{"formula": "orthorhombic Cs3ClF6", "sg": "#71", "xc": "r²SCAN+SOC", "valence spin splitting [meV]": 0.00, "valence spin splitting coefficient α [eV Å]": 0.00, "conduction spin splitting [meV]": 0.00, "conduction spin splitting coefficient α [eV Å]": 0.00}
{"formula": "monoclinic Cu3Au2Zn4", "sg": "#12", "xc": "r2SCAN", "colour CIELAB (L*)": 85, "colour CIELAB (a*)": 4, "colour CIELAB (b*)": 6, "colour CIELAB (C*)": 8}
{"formula": "triclinic Cr(PO4)F", "sg": "#2", "xc": "r²SCAN+U", "mean electron effective mass [electron masses]": 1.20}
{"formula": "monoclinic ZnSn2F6", "sg": "#14", "xc": "r2SCAN", "field gradient Vzz (Zn) [×10²¹ V/m²]": 1.43, "field gradient's asymmetry (Zn)": 0.40, "quadrupole coupling size (Zn) [MHz]": 4.23, "highest NQR line (Zn) [MHz]": 1.23, "field gradient Vzz (Sn) [×10²¹ V/m²]": -23.1, "field gradient's asymmetry (Sn)": 0.13}
{"formula": "orthorhombic LiCaGe2", "sg": "#62", "xc": "r2SCAN", "shear modulus [GPa]": 34.0, "Young's modulus [GPa]": 82.0, "Poisson ratio": 0.21, "density [g/cm³]": 3.80, "hydrostatic bulk modulus [GPa]": 45.0, "universal anisotropy index": 0.52}
{"formula": "orthorhombic Nb3CrRu2", "sg": "#65", "xc": "r2SCAN", "mean Bader charge (Nb) [e]": 0.91, "mean Bader charge (Cr) [e]": -0.21, "mean Bader charge (Ru) [e]": -1.26}
{"formula": "tetragonal ordered Zr0.5Ti1.5Ge", "sg": "#107", "xc": "r2SCAN", "electrons per atom (filled shells, Ge 4p)": 3.2, "band centre from the Fermi level (filled shells, Ge 4p) [eV]": -2.85}
{"formula": "orthorhombic HfZrBi", "sg": "#62", "xc": "r2SCAN", "quadrupole coupling size (Zr) [MHz]": 28.5, "highest NQR line (Zr) [MHz]": 7.55, "field gradient Vzz (Bi) [×10²¹ V/m²]": 12.6, "field gradient's asymmetry (Bi)": 0.74, "quadrupole coupling size (Bi) [MHz]": 129, "highest NQR line (Bi) [MHz]": 20.5}
{"formula": "monoclinic CaGe7N10", "sg": "#7", "xc": "r2SCAN", "energy above hull [meV/atom]": 75, "cohesive energy [eV/atom]": 4.52, "density [g/cm³]": 4.55}
{"formula": "NiCu4Zn", "sg": "C2/m", "xc": "r2SCAN", "mean Bader basin volume (Ni) [Å³]": 11.8, "mean Bader basin volume (Cu) [Å³]": 11.5, "mean Bader basin volume (Zn) [Å³]": 11.3}
{"formula": "Rb2PbSnBi2", "sg": "P3m1", "xc": "r²SCAN+rVV10", "calculated least direct gap [eV]": 0.33, "calculated band gap with spin-orbit coupling [eV]": 0.00}
{"formula": "hexagonal CsUSe2", "sg": "#194", "xc": "r²SCAN+rVV10", "magnetisation [T]": 0.26, "spin polarisation at Fermi level [%]": 100}
{"formula": "rhombohedral CaScAu4Ga2", "sg": "#166", "xc": "r2SCAN", "volume [Å³ per atom]": 19.2}
{"formula": "orthorhombic Hg2CdTeSe2", "sg": "#36", "xc": "r²SCAN+rVV10", "volume [Å³ per atom]": 30.7}
{"formula": "monoclinic BaSnO3", "sg": "#14", "xc": "r2SCAN", "electrons per atom (filled shells, O 2p)": 5.2, "band centre from the valence band top (filled shells, O 2p) [eV]": -1.60}
{"formula": "monoclinic SnV2Cl6", "sg": "#12", "xc": "r²SCAN+U+rVV10", "energy above hull [meV/atom]": 61, "density [g/cm³]": 3.26, "formation energy with spin-orbit coupling [eV/atom]": -1.398}
{"formula": "Ca2Ni6As5", "sg": "I4/mmm", "xc": "r2SCAN", "formation energy [eV per atom]": -0.60}
{"formula": "tetragonal TiV4Ru5", "sg": "#123", "xc": "r2SCAN", "calculated band gap [eV]": 0.00}
{"formula": "monoclinic La6SiP2Te3", "sg": "#12", "xc": "r²SCAN+rVV10", "elastic constant (C11) [GPa]": 147, "elastic constant (C12) [GPa]": 21.8, "elastic constant (C13) [GPa]": 28.4, "elastic constant (C22) [GPa]": 113, "elastic constant (C23) [GPa]": 61.8, "elastic constant (C33) [GPa]": 106}
{"formula": "monoclinic Rb2TlInCl4", "sg": "#10", "xc": "r²SCAN+rVV10", "distance to the next valence band [eV]": 0.73}
{"formula": "cubic Ra2HfSnO6", "sg": "#225", "xc": "r2SCAN", "energy above hull [meV/atom]": 0.0, "cohesive energy [eV/atom]": 5.95, "density [g/cm³]": 9.49, "formation energy with spin-orbit coupling [eV/atom]": -2.980}
{"formula": "Rh3SnH", "sg": "Pm-3m", "xc": "r2SCAN", "mean Bader charge (Rh) [e]": -0.26, "mean Bader charge (Sn) [e]": 0.90, "mean Bader charge (H) [e]": -0.12}
{"formula": "Sr2GdCu2NbO8", "sg": "I4/mcm", "xc": "r²SCAN+U", "formation energy [eV per atom]": -2.67}
{"formula": "SrPtRhO6", "sg": "P312", "xc": "r2SCAN", "net magnetic moment [μB per atom]": 0.00}
{"formula": "CuAu2Zn", "sg": "P4/mmm", "xc": "r2SCAN", "reflectance (450 nm) [%]": 52, "reflectance (550 nm) [%]": 63, "reflectance (633 nm) [%]": 83, "reflectance (650 nm) [%]": 85}
{"formula": "hexagonal LiCo6Ge6", "sg": "#191", "xc": "r2SCAN", "volume [Å³ per atom]": 12.6, "lab value": "volume 13.12 Å³/atom (diffraction)"}
{"formula": "Ta4NbMo", "sg": "C2/m", "xc": "r2SCAN", "unscreened plasma energy of free electrons [eV]": 6.95, "least unscreened plasma energy over polarisations [eV]": 5.54, "lowest plasmon [eV]": 14.17, "plasmonic quality −ε1/ε2 at 633 nm": 0.06, "sunlight absorbed by an opaque piece [%]": 34, "daylight through a 10 nm film [%]": 27}
{"formula": "Ba3LuRu2O9", "sg": "P63/mmc", "xc": "r²SCAN shifted to the HSE06 gap", "refractive index at 589 nm (across c)": 2.15, "refractive index at 589 nm (along c)": 3.04}
{"formula": "monoclinic K2BaPuO6", "sg": "#14", "xc": "r2SCAN", "site moments (Pu) [μB]": 0.07}
{"formula": "monoclinic Cs3BSe3O12", "sg": "#14", "xc": "r²SCAN+SOC", "valence spin splitting [meV]": 0.00, "valence spin splitting coefficient α [eV Å]": 0.00, "conduction spin splitting [meV]": 0.00, "conduction spin splitting coefficient α [eV Å]": 0.00}
{"formula": "hexagonal Ti2NiPtGa2", "sg": "#187", "xc": "r2SCAN", "log moment slope with log volume": 2.26, "hydrostatic bulk modulus [GPa]": 157}
{"formula": "rhombohedral TaV3Te8", "sg": "#166", "xc": "r²SCAN+rVV10", "sizes of spin moments (with spin-orbit coupling, V) [μB]": 1.77, "net spin moment (with spin-orbit coupling) [μB per formula unit]": 5.07}